formula	space group	case	functional	remark	highest zone-center phonon frequency [cm⁻¹]	experiment
CH3N3O2Se	P-1	at 8 GPa	r2SCAN+D3(BJ)	without LO-TO splitting	3251	-
InGaP₂	No. 156	-	MACE-MPA-0 (machine-learned potential)	without LO-TO splitting	338	InGaP2 (alloy, F-43m): highest zone-centre phonon 372 cm⁻¹ (infrared transmission)